First-principles data

We ran r²SCAN on As substituting for S in K2MnS2 (space group Ibam) (12.5% As) (remark: not the ground state) and found that its unit-cell parameter a is 6.902 Å, its cell parameter along the b axis is 12.77 Å, its lattice constant c is 6.295 Å, its average nearest-neighbor distance at the 2-coordinate dopant site is 2.480 Å and its relative change in volume per atom is 1.598 %.
We ran GGA-PBEsol on Li_Na in NaOH (sodium hydroxide) (space group Pbcm) (1-in-8 replacement) and found that its unit-cell parameter a is 3.089 Å, its cell parameter along the b axis is 5.938 Å, its lattice constant c is 6.127 Å, its average nearest-neighbor distance at the 12-coordinate dopant site is 2.406 Å and its relative change in volume per atom is -1.557 %.
We ran r2SCAN+rVV10 on Sc2Ge2Te5 (space group P-3m1) and found that its unit-cell parameter a is 4.171 Å and its lattice constant c is 17.09 Å.
We ran GGA-PBEsol on Zn_Na in rhombohedral sodium niobate (space group R3c) (12.5% Zn doping) and found that its unit-cell parameter a is 5.443 Å, its lattice constant c is 13.63 Å, its average nearest-neighbor distance at the 6-coordinate dopant site is 2.257 Å and its relative change in volume per atom is -2.175 %.
We ran r²SCAN on Ba2YNbO6 (space group Fm-3m) and found that its unit-cell parameter a is 8.459 Å, its mass density is 6.063 g/cc, its average nearest-neighbor distance is 2.219 Å and its minimum distance between any two atoms is 1.995 Å. In the lab, it shows a = 8.441 Å (X-ray powder diffraction) and a density of 6.11 g/cm³.
We ran r²SCAN on AuAg₂ (space group C2/c) and found that its unit-cell parameter a is 5.024 Å, its cell parameter along the b axis is 8.727 Å, its lattice constant c is 5.036 Å, its mass density is 13.16 g/cc, its average nearest-neighbor distance is 2.901 Å and its lattice parameter β (conventional cell) is 109.4 deg.
We ran GGA-PBE on HfTiCrN₃ (space group Imm2) and found that its unit-cell parameter a is 3.071 Å, its cell parameter along the b axis is 4.362 Å, its lattice constant c is 9.118 Å, its mass density is 8.711 g/cc, its average nearest-neighbor distance is 2.117 Å and its mean nearest-neighbour (NN) distance of hafnium for a coordination number of 6 is 2.191 Å.
We ran GGA-PBE on Ti₂HfN₃ (space group P3̄m1) and found that its unit-cell parameter a is 3.084 Å and its lattice constant c is 15.03 Å.
We ran GGA-PBE on a (10-10) film of Zn (about 12 Å thick) and found that its unit-cell parameter a is 2.656 Å, its cell parameter along the b axis is 4.904 Å and its average nearest-neighbor distance is 2.656 Å.
When As_Sn in SnInAg₆ (space group P4/mmm) (1-in-4 replacement) is calculated with GGA-PBE, the unit-cell parameter a is 4.252 Å, the lattice constant c is 8.422 Å, the average nearest-neighbor distance at the 12-coordinate dopant site is 2.980 Å and the relative change in volume per atom is -0.822 %.
We ran r²SCAN on Sn_In (site 1 of 2) in ZnIn₂S₄ (zinc indium sulfide) (space group I4̄) (25% Sn doping) and found that its unit-cell parameter a is 5.562 Å, its lattice constant c is 11.21 Å, its average nearest-neighbor distance at the 4-coordinate dopant site is 2.583 Å and its relative change in volume per atom is 2.503 %.
We ran GGA-PBE on MoWN₂ (space group P3m1) and found that its unit-cell parameter a is 2.858 Å and its lattice constant c is 11.51 Å.
When Sb_Te in Zn₃SeTe₂ (space group I4̄m2) (1-in-10 replacement) is calculated with GGA-PBEsol, the unit-cell parameter a is 4.185 Å, the lattice constant c is 17.78 Å, the average nearest-neighbor distance at the 4-coordinate dopant site is 2.558 Å and the relative change in volume per atom is -0.102 %.
When 1T-tantalum disulfide (space group P3̄m1) is calculated with PBE+D3(BJ), the unit-cell parameter a is 3.329 Å, the lattice constant c is 5.795 Å, the mass density is 7.317 g/cc, the average nearest-neighbor distance is 2.466 Å and the mean nearest-neighbour (NN) distance of sulfur for a coordination number of 3 is 2.466 Å. In experiments on it, a = 3.346, c = 5.86 Å (α, CdI2 type (C6), X-ray diffraction) and the density is 7.1 g/cm³ (1s, pycnometry).
We ran GGA-PBEsol on Ge3SiO8 (space group P2) and found that its unit-cell parameter a is 4.265 Å, its cell parameter along the b axis is 5.273 Å and its lattice constant c is 4.718 Å.
We ran r²SCAN on In_Ge in Ti₃TaSi₃Ge (space group Pmm2) (1-in-4 replacement) and found that its unit-cell parameter a is 3.609 Å, its cell parameter along the b axis is 4.475 Å, its lattice constant c is 7.589 Å, its average nearest-neighbor distance at the 12-coordinate dopant site is 2.860 Å and its relative change in volume per atom is 1.146 %.
We ran PBE+D3(BJ) on P_Se (next to 3 Hf) in ZrHfS₂Se₂ (space group P3m1) (1-in-8 replacement) and found that its unit-cell parameter a is 3.656 Å, its lattice constant c is 11.66 Å, its average nearest-neighbor distance at the 3-coordinate dopant site is 2.569 Å and its relative change in volume per atom is -2.101 %.
We ran GGA-PBE on Ag_Pt in MnP-type platinum silicide (6.25% Ag doping) and found that its unit-cell parameter a is 5.677 Å, its cell parameter along the b axis is 3.630 Å, its lattice constant c is 6.010 Å, its average nearest-neighbor distance at the 10-coordinate dopant site is 2.730 Å and its relative change in volume per atom is 0.740 %.
When CrHf₃N₄ (space group P4/mmm) is calculated with r²SCAN, the unit-cell parameter a is 3.163 Å, the lattice constant c is 8.861 Å, the mass density is 12.05 g/cc, the average nearest-neighbor distance is 2.155 Å and the mean nearest-neighbour (NN) distance of hafnium for a coordination number of 6 is 2.237 Å.
When Pd₂Pt (space group I4/mmm) is calculated with GGA-PBE, the unit-cell parameter a is 2.788 Å, the lattice constant c is 11.87 Å, the mass density is 14.68 g/cc, the average nearest-neighbor distance is 2.788 Å and the minimum distance between any two atoms is 2.788 Å.
When Ga4P3As (space group Pmm2) is calculated with GGA-PBE, the unit-cell parameter a is 3.931 Å, the cell parameter along the b axis is 7.863 Å, the lattice constant c is 5.559 Å, the mass density is 4.317 g/cc, the average nearest-neighbor distance is 2.393 Å and the mean nearest-neighbour (NN) distance of phosphorus for a coordination number of 4 is 2.390 Å.
We ran GGA-PBEsol on a (001) film of GaN (about 8 Å thick) and found that its unit-cell parameter a is 2.986 Å, its average nearest-neighbor distance is 2.088 Å and its thickness t measured between outermost atomic centres is 6.351 Å.
When Co₉WTa₂ (space group R3m) is calculated with GGA-PBEsol, the unit-cell parameter a is 5.069 Å, the lattice constant c is 18.42 Å, the mass density is 13.08 g/cc, the average nearest-neighbor distance is 2.451 Å and the mean nearest-neighbour (NN) distance of tantalum for a coordination number of 12 is 2.546 Å.
When CdO (cadmium oxide) (space group P4₂/mnm) is calculated with r²SCAN, the unit-cell parameter a is 6.095 Å and the lattice constant c is 3.658 Å.
When NiCoGe₄ (space group R3̄m) is calculated with GGA-PBEsol, the unit-cell parameter a is 3.975 Å and the lattice constant c is 19.50 Å.
When rocksalt strontium sulfide is calculated with GGA-PBEsol, the unit-cell parameter a is 5.977 Å, the mass density is 3.724 g/cc, the average nearest-neighbor distance is 2.988 Å and the mean nearest-neighbour (NN) distance of sulfur for a coordination number of 6 is 2.988 Å. In the lab, SrS (Fm-3m) shows a = 6.024 Å (rock-salt (B1)) and a density of 3.7 g/cm³ (cubic, 288 K).
When MgKAs (space group P4/nmm) is calculated with GGA-PBE, the unit-cell parameter a is 4.577 Å, the lattice constant c is 7.869 Å, the mass density is 2.787 g/cc, the average nearest-neighbor distance is 2.988 Å and the minimum distance between any two atoms is 2.740 Å. In experiments on it, a = 4.546, c = 7.716 Å.
We ran GGA-PBEsol on N_O in cubic tungsten trioxide (1-in-24 replacement) and found that its unit-cell parameter a is 3.815 Å, its average nearest-neighbor distance at the 2-coordinate dopant site is 1.919 Å and its relative change in volume per atom is 0.558 %.
When Nb_Hf in anatase hafnium oxide (1-in-10 replacement) is calculated with GGA-PBE, the unit-cell parameter a is 4.009 Å, the lattice constant c is 10.52 Å, the average nearest-neighbor distance at the 6-coordinate dopant site is 2.064 Å and the relative change in volume per atom is -0.341 %.
When Hf_Ti in C54-titanium disilicide (1-in-12 replacement) is calculated with GGA-PBE, the unit-cell parameter a is 4.826 Å, the cell parameter along the b axis is 8.296 Å, the lattice constant c is 8.598 Å, the average nearest-neighbor distance at the 10-coordinate dopant site is 2.741 Å and the relative change in volume per atom is 1.303 %.
We ran GGA-PBEsol on δ′-NbN (space group P63/mmc) and found that its unit-cell parameter a is 2.959 Å and its lattice constant c is 5.509 Å. In the lab, it shows a = 2.968, c = 5.548 Å (hexagonal).
When HgMg₂S₂Se (space group P3m1) is calculated with GGA-PBEsol, the unit-cell parameter a is 4.119 Å and the lattice constant c is 10.05 Å.